PBEsol predicts that CaRh2GaSi (I4mm, #107) has a lowest zone-centre optic mode frequency (negative when imaginary) of 152.7 cm^-1, an e-ph resistivity at 300 K (I ∥ ab) of 17.51 μΩ-cm, a phonon-limited resistivity along the c axis at 300 K of 10.32 μΩ-cm, an electron-phonon coupling strength λ of 0.258 and an electron MFP at 300 K of 10.40 nm. HSEsol predicts that CaMgGe (P4/nmm, #129) has a lowest zone-centre optic mode frequency (negative when imaginary) of 112.8 cm^-1. MACE-MPA-0 (machine-learned potential) predicts that palladium(II) hexafluoropalladate(IV) (R-3c, #167) has a lowest zone-centre optic mode frequency (negative when imaginary) of 93.99 cm^-1. PET-OMat-S (machine-learned potential) gives Mn6InGaC2 (Fm-3m, #225) a lowest zone-centre optic mode frequency (negative when imaginary) of 125.0 cm^-1. PBEsol predicts that B2 PdIn (-1% biaxial strain in the (111) plane) has a lowest zone-centre optic mode frequency (negative when imaginary) of 138.2 cm^-1. Experimentally, unstrained CaF2 (Fm-3m) has a thermal conductivity of 9.7 W/(m K) (295 K, two-strip method). PBEsol gives α-calcium difluoride (-0.75% uniaxial strain along [110]) a lowest zone-centre optic mode frequency (negative when imaginary) of 245.4 cm^-1, a lattice thermal conductivity at 300 K, averaged over x, y and z of 8.917 W/m-K and an average κL at 300 K (isotopically pure) of 8.957 W/m-K. Measurements on unstrained TiCoSb (F-43m) find a thermal conductivity of 19 W/(m K) (polycrystal, 295 K) and a thermal conductivity of 25 W/(m K) (300 K). PBEsol gives half-Heusler titanium cobalt antimonide (+1.6% biaxial strain in the (001) plane) a lowest zone-centre optic mode frequency (negative when imaginary) of 221.9 cm^-1, a lattice thermal conductivity at 300 K, averaged over x, y and z of 21.10 W/m-K, a phonon thermal conductivity κph in the plane normal to c at 300 K of 20.52 W/m-K, a κL along the c axis at 300 K of 22.27 W/m-K and an average κL at 300 K (isotopically pure) of 21.63 W/m-K. PET-OMAD-S (machine-learned potential) gives RbCaSbI6 (P312, #149) (+1.5% biaxial strain in the (0001) plane, other dimensions held) a lowest zone-centre optic mode frequency (negative when imaginary) of 14.84 cm^-1. PBEsol gives tantalum monoboride (Cmcm, #63) (+1.6% biaxial strain in the (001) plane, other dimensions held) a lowest zone-centre optic mode frequency (negative when imaginary) of 159.1 cm^-1. PBEsol+D3 predicts that BiAlF6 (R-3, #148) (remark: doubtful: it relaxed to a cell whose proportions differ from the given one's by over 8%) has a lowest zone-centre optic mode frequency (negative when imaginary) of 106.7 cm^-1. PBEsol predicts that MgCdZn2Te4 (P-42m, #111) has a lowest zone-centre optic mode frequency (negative when imaginary) of 41.65 cm^-1. PET-OMAD-S (machine-learned potential) gives Sc4PSe3 (Pm-3m, #221) (+1% biaxial strain in the (111) plane) a lowest zone-centre optic mode frequency (negative when imaginary) of 74.89 cm^-1.